Calculated properties

MnO₆Sr₂Te [R3̄] by r2SCAN+U => largest atomic moment 4.18 μB, magnetisation 0.00 T, lead of parallel spins over the best other order -30 meV per magnetic atom
EuTe₄Y₂ [R3̄m] by GGA-PBE => largest atomic moment 6.85 μB, magnetisation 0.32 T, lead of parallel spins over the best other order 0.0 meV per magnetic atom
Cu₂Fe₃O₅ [C2/m] by r2SCAN+U => energy of formation -1.27 eV per atom
kagome metal KSb₅V₃ by r2SCAN meta-GGA => volume 26.7 Å³ per atom
SeTeTh [P2₁3] by r2SCAN meta-GGA => density 7.17 g/cm³, energy above competing phases 136 meV/atom, cohesive energy 5.25 eV/atom
Ni₃Ta [I4/mmm] by r2SCAN meta-GGA => energy of formation -0.31 eV per atom
CrIn₂Te₄ [C2] by r2SCAN+rVV10 => density 5.58 g/cm³, energy above competing phases 111 meV/atom, cohesive energy 3.05 eV/atom
Ba₃MoO₆ [P1̄] by r2SCAN meta-GGA => net moment 0.00 μB per atom
Cl₂Ge [Fdd2] by HSE06 hybrid DFT => calculated band gap 3.94 eV
CrO₆TaTi [Cm] by r2SCAN meta-GGA => shear modulus 109 GPa, Young's modulus 279 GPa
ZnAl2S4 [R3m] by HSEsol => energy of formation -1.07 eV per atom
Ba4U2Sb3S3 [P-6m2] by r2SCAN meta-GGA => largest atomic moment 2.49 μB, size of the spin polarisation at Fermi level 100 %
L12 Mn₃Rh by GGA-PBE => density 8.87 g/cm³, energy above competing phases 33 meV/atom, cohesive energy 4.46 eV/atom, states at Fermi level 0.83 per eV per atom
NNaZn [F4̄3m] by GGA-PBEsol => energy of formation 0.22 eV per atom
PrTe₂Tl [R3̄m] by r2SCAN+rVV10 (remark: 4f moments left out) => net moment 0.00 μB per atom
Rb2TlGaTe4 [C2/c] by r2SCAN meta-GGA => density 4.88 g/cm³, energy above competing phases 10 meV/atom, cohesive energy 2.70 eV/atom
C₂PdRb₂ [P3̄m1] by r2SCAN+rVV10 => shear modulus 15 GPa, Young's modulus 39 GPa
marcasite-type P₂Ru by HSE06 hybrid DFT => calculated band gap 1.05 eV [measured: optical gap 0.8 eV (298 K)]
Li2AuCl3 [R-3m] by r2SCAN+rVV10 => net moment 0.00 μB per atom
Li4Ba3Sn2N6 [C2/m] by r2SCANh => energy of formation -0.51 eV per atom
CaO₆PtTe [P312] by r2SCAN+rVV10 => volume 12.9 Å³ per atom
ordered KSn₀.₅Ge₀.₅F₃ [R3] by rev-vdW-DF2 => volume 22.3 Å³ per atom
GeH₂MgO₄ [Pm] by r2SCAN+rVV10 => energy of formation -1.90 eV per atom
CsK2BO3 [Pmmn] by G0W0@r2SCAN, before the exciton => calculated band gap by G0W0, before the exciton 5.65 eV
C3H7O3Br [P1] by r2SCAN meta-GGA => calculated least direct gap 3.63 eV
C₂K₂Pd [P6₃/mmc] by r2SCAN meta-GGA => bulk modulus 38 GPa
CsFeO₂ [Ima2] by r2SCAN+U => largest atomic moment 3.67 μB, magnetisation 0.00 T, lead of parallel spins over the best other order -359 meV per magnetic atom [measured: CsFeO2 (Pbca): ordered moment 3.9 μB (for Fe, neutron powder diffraction)]
La2O2Cl [P-3m1] by r2SCAN+rVV10 => largest atomic moment 0.11 μB, magnetisation 0.11 T, size of the spin polarisation at Fermi level 20 %
L12 Mn₃Sb by r2SCAN meta-GGA => net moment 0.79 μB per atom
Co4Sb2O7 [R3m] by r2SCAN+U => energy of formation -1.25 eV per atom
AgLuO₂ [P6₃/mmc] by r2SCANh => energy of formation -2.49 eV per atom
BiSe₃Tl₃ [R3m] by HSE06 hybrid DFT => calculated least direct gap 1.33 eV, calculated band gap with spin-orbit coupling 0.95 eV